{"formula": "NiB", "sg": "Cmcm", "case": "-0.8% biaxial strain in the (100) plane", "xc": "PBEsol", "N(E) within ~0.2 eV of E_F [states/eV per atom]": 0.285, "⟨v_F⟩ [10⁵ m/s]": 4.463, "polarization-averaged intraband plasma energy [eV]": 4.854, "mean ρ_0 × λ over crystal directions [10⁻¹⁶ Ω m²]": 11.18, "energy difference ΔE with respect to the unstrained lattice [meV per atom]": 1.197, "mean in-plane stress (negative in compression) [GPa]": -3.276}
{"formula": "B2CLaRh2", "sg": "No. 139", "xc": "PBE", "N(E) within ~0.2 eV of E_F [states/eV per atom]": 0.365}
{"formula": "MAX-phase AlNTi2", "xc": "r²SCAN", "N(E) within ~0.2 eV of E_F [states/eV per atom]": 0.453}
{"formula": "V", "sg": "Im-3m", "case": "+1.5% uniaxial strain along [001], other dimensions held", "xc": "PBE", "N(E) within ~0.2 eV of E_F [states/eV per atom]": 1.827, "⟨v_F⟩ [10⁵ m/s]": 3.823, "polarization-averaged intraband plasma energy [eV]": 7.928, "free-carrier plasma energy in the ab plane [eV]": 7.963, "Drude plasma energy ħω_p along the c axis [eV]": 7.858, "mean ρ_0 × λ over crystal directions [10⁻¹⁶ Ω m²]": 3.543, "lab value": "unstrained V (Im-3m): plasma energy 4.9 eV (295 K, Drude fit), plasma energy 5.16 eV (Drude fit by eye to infrared optical constants), plasma energy 5.2 eV"}
{"formula": "NiAl5", "sg": "P4/mmm", "xc": "revTPSS", "N(E) within ~0.2 eV of E_F [states/eV per atom]": 0.374}
{"formula": "Ru-Ir compound RuIr", "sg": "No. 123", "xc": "PBE", "N(E) within ~0.2 eV of E_F [states/eV per atom]": 0.927, "⟨v_F⟩ [10⁵ m/s]": 6.861}
{"formula": "ZnGa2", "sg": "Fm-3m", "xc": "LDA", "N(E) within ~0.2 eV of E_F [states/eV per atom]": 0.323}
{"formula": "ZrAg2Cd", "sg": "Fm-3m", "xc": "LDA", "N(E) within ~0.2 eV of E_F [states/eV per atom]": 0.360, "⟨v_F⟩ [10⁵ m/s]": 5.732}
{"formula": "CHf2O", "sg": "No. 164", "xc": "PW91", "N(E) within ~0.2 eV of E_F [states/eV per atom]": 0.241, "⟨v_F⟩ [10⁵ m/s]": 4.029}
{"formula": "tantalum nitride", "sg": "No. 189", "xc": "PBE", "N(E) within ~0.2 eV of E_F [states/eV per atom]": 0.094}
{"formula": "L21 InPd2Sc", "xc": "LDA", "N(E) within ~0.2 eV of E_F [states/eV per atom]": 0.487, "⟨v_F⟩ [10⁵ m/s]": 6.416}
{"formula": "Ta-Rh-Al compound TaRhAl2", "sg": "No. 123", "xc": "PBE", "N(E) within ~0.2 eV of E_F [states/eV per atom]": 0.518, "⟨v_F⟩ [10⁵ m/s]": 4.995}
{"formula": "NiBe", "sg": "Pm-3m", "xc": "PBEsol", "N(E) within ~0.2 eV of E_F [states/eV per atom]": 0.467, "⟨v_F⟩ [10⁵ m/s]": 4.261, "Voigt–Reuss–Hill shear modulus [GPa]": 99.81, "Hill Young's modulus E_H [GPa]": 256.2, "stiffness matrix element C11 [GPa]": 270.0, "stiffness matrix element C12 [GPa]": 160.5, "lab value": "Young's modulus 186 GPa"}
{"formula": "Pt-Cu-Al compound PtCuAl", "sg": "No. 44", "xc": "LDA", "N(E) within ~0.2 eV of E_F [states/eV per atom]": 0.282, "⟨v_F⟩ [10⁵ m/s]": 9.339, "Voigt–Reuss–Hill shear modulus [GPa]": 67.57, "Hill Young's modulus E_H [GPa]": 182.2, "ν_VRH": 0.348, "longitudinal wave speed c_L in a polycrystal [km/s]": 4.897}
{"formula": "fluorite-type niobium dihydride", "sg": "No. 225", "xc": "r²SCAN", "N(E) within ~0.2 eV of E_F [states/eV per atom]": 0.315, "⟨v_F⟩ [10⁵ m/s]": 5.590}
{"formula": "Ta", "sg": "Im-3m", "case": "at 4.5 GPa", "xc": "r²SCAN", "N(E) within ~0.2 eV of E_F [states/eV per atom]": 1.224, "⟨v_F⟩ [10⁵ m/s]": 6.352, "polarization-averaged intraband plasma energy [eV]": 9.091, "mean ρ_0 × λ over crystal directions [10⁻¹⁶ Ω m²]": 4.224, "lab value": "Ta (Im-3m) at ambient pressure: plasma energy 6.2 eV"}
{"formula": "scandium monoselenide", "sg": "No. 225", "case": "at the lattice parameters of LaSe", "xc": "PBEsol", "N(E) within ~0.2 eV of E_F [states/eV per atom]": 1.058, "⟨v_F⟩ [10⁵ m/s]": 4.127, "polarization-averaged intraband plasma energy [eV]": 4.401, "mean ρ_0 × λ over crystal directions [10⁻¹⁶ Ω m²]": 11.67}
{"formula": "Ag-Cu-Al compound AgCuAl", "sg": "No. 216", "case": "at the lattice parameters of RuCuAl", "xc": "LDA", "N(E) within ~0.2 eV of E_F [states/eV per atom]": 0.347, "⟨v_F⟩ [10⁵ m/s]": 12.20}
{"formula": "AlB2-type scandium diboride", "xc": "PBEsol", "N(E) within ~0.2 eV of E_F [states/eV per atom]": 0.307, "⟨v_F⟩ [10⁵ m/s]": 6.067, "Voigt–Reuss–Hill shear modulus [GPa]": 203.2, "Hill Young's modulus E_H [GPa]": 455.5, "stiffness matrix element C11 [GPa]": 513.4, "stiffness matrix element C12 [GPa]": 49.64, "lab value": "Young's modulus 480 GPa (experiment quoted from Levchenko et al.)"}
{"formula": "rutile iridium oxide", "case": "P = 3 GPa", "xc": "r²SCAN", "N(E) within ~0.2 eV of E_F [states/eV per atom]": 0.465, "polarization-averaged intraband plasma energy [eV]": 3.961, "free-carrier plasma energy in the ab plane [eV]": 4.292, "Drude plasma energy ħω_p along the c axis [eV]": 3.197, "mean ρ_0 × λ over crystal directions [10⁻¹⁶ Ω m²]": 11.87, "(ρλ)_ab [10⁻¹⁶ Ω m²]": 10.53}
{"formula": "InGaSb2 (indium gallium antimonide)", "sg": "No. 123", "xc": "PBE", "N(E) within ~0.2 eV of E_F [states/eV per atom]": 0.642}
{"formula": "NaCl-type indium monotelluride", "xc": "r²SCAN", "N(E) within ~0.2 eV of E_F [states/eV per atom]": 0.470, "⟨v_F⟩ [10⁵ m/s]": 9.657}
{"formula": "CsCl-type HfRu", "xc": "LDA", "N(E) within ~0.2 eV of E_F [states/eV per atom]": 0.236, "⟨v_F⟩ [10⁵ m/s]": 6.564, "polarization-averaged intraband plasma energy [eV]": 4.503, "mean ρ_0 × λ over crystal directions [10⁻¹⁶ Ω m²]": 20.38}
{"formula": "hexagonal close-packed lutetium", "xc": "rev-vdW-DF2", "N(E) within ~0.2 eV of E_F [states/eV per atom]": 1.658, "⟨v_F⟩ [10⁵ m/s]": 2.999}